Calculated properties

formula; symmetry; system; functional; remark; result; lab value
trigonal Bi1 K3 O9 Ta2; P-3m1, #164; Zr_Ta defect, 1-in-4 replacement; mBEEF; doubtful: the moment doesn't fit the electron count, so bands are partly filled on this k-mesh; "calculated widest gap near the Fermi level 1.703 eV; calculated gap between filled and empty levels 0.000 eV"; -
monoclinic I4 In1 Na1 Rb2; P2/m, #10; Te_I defect (next to 2 In, 1 Na and 3 Rb), 1-in-16 replacement; r2SCAN+D3(BJ); -; "calculated widest gap near the Fermi level 2.227 eV; calculated gap between filled and empty levels 0.227 eV"; -
beta-InSe; P63/mmc; Nb substituting for In, 1 in 16; HSE06+D3(BJ); -; "calculated widest gap near the Fermi level 1.125 eV; calculated gap between filled and empty levels 1.125 eV; net spin moment of the cell 2 μB; largest spin moment on one atom 1.321 μB"; undoped InSe (P63/mmc): band gap 1.34 eV (12 K, photoluminescence)
monoclinic Cd2 H2 O6 S1; C2/c, #15; Sb_Cd defect, dopant: Sb, 12.5%; HSE06; -; "calculated widest gap near the Fermi level 3.553 eV; calculated gap between filled and empty levels 0.000 eV"; -
SiGe; Pmma; Sn substituting for Si (site 3 of 3), 1 in 24; HSE06; -; "calculated widest gap near the Fermi level 0.931 eV; calculated gap between filled and empty levels 0.931 eV"; Si0.5Ge0.5 (alloy, amorphous): optical gap 1.43 eV (film, hydrogenated a-Si,Ge:H, about 50 at.% Ge, magnetron sputtered, Tauc plot)
hexagonal ordered GaSe0.25S0.75; P-6m2, #187; Pb_Ga defect (site 4 of 4), 1-in-24 replacement; DD-RSH-CAM; doubtful; calculated widest gap near the Fermi level 0.978 eV; -
cubic O7 V2 Zr1; Pa-3, #205; Ir_Zr defect, 1-in-4 replacement; HSE06; -; "calculated widest gap near the Fermi level 1.192 eV; calculated gap between filled and empty levels 1.041 eV; net spin moment of the cell 1 μB; largest spin moment on one atom 0.544 μB"; undoped O7 V2 Zr1 (Pa-3): optical gap 2.05 eV (ceramic, 298 K, UV-vis absorption)
HgZn4S4Se; Cm; neutral S vacancy (site 1 of 4), 30-atom cell; PBEsol; -; "calculated widest gap near the Fermi level 0.998 eV; calculated gap between filled and empty levels 0.998 eV"; -
Li2O; Pnma; P substituting for O, 6.25% P; HSE06; -; "calculated widest gap near the Fermi level 4.017 eV; calculated gap between filled and empty levels 1.676 eV; net spin moment of the cell 1 μB; largest spin moment on one atom 0.331 μB"; undoped Li2O (Fm-3m): band gap 8.0 eV (single crystal)
wurtzite CdS; P63mc; Ir substituting for Cd, 1 in 18; HSE06; -; "calculated widest gap near the Fermi level 1.364 eV; calculated gap between filled and empty levels 1.364 eV; net spin moment of the cell 3 μB; largest spin moment on one atom 1.882 μB"; undoped CdS (P63mc): band gap 2.58 eV (at 1.3 K)
chalcopyrite AgGaTe2; -; Co_Ag defect, 1-in-10 replacement; optB88-vdW; doubtful: the moment doesn't fit the electron count, so bands are partly filled on this k-mesh; "calculated widest gap near the Fermi level 0.224 eV; calculated gap between filled and empty levels 0.000 eV"; undoped AgGaTe2 (chalcopyrite, I-42d): band gap 1.32 eV (direct)
FeAlF6; P-31c; neutral Al vacancy, 48-atom cell; PBEsol; -; "calculated widest gap near the Fermi level 0.688 eV; calculated gap between filled and empty levels 0.000 eV"; -
monoclinic Al2 In1 P2 Sb1; Cm, #8; Se_P defect (next to 2 Al and 2 In), dopant: Se, 8.33%; rSCAN; -; "calculated widest gap near the Fermi level 1.376 eV; calculated gap between filled and empty levels 0.000 eV"; -
monoclinic ordered Cd0.5Hg0.5S0.75Te0.25; Pm, #6; neutral Hg_Te defect, 32-site supercell; r2SCAN0; -; "calculated widest gap near the Fermi level 1.832 eV; calculated gap between filled and empty levels 1.832 eV"; -
ZnMoO4; C2/m; Cl substituting for O (site 3 of 5), 1 in 16; r²SCAN; doubtful; calculated widest gap near the Fermi level 2.119 eV; ZnMoO4 (P2/c): optical gap 3.17 eV (at an unstated temperature, by optical absorption, on a powder of microcrystals)
monoclinic Ca1 Cl1 O2 Y1; C2/m, #12; -; HISS; -; "calculated widest gap near the Fermi level 6.293 eV; calculated gap between filled and empty levels 6.293 eV"; -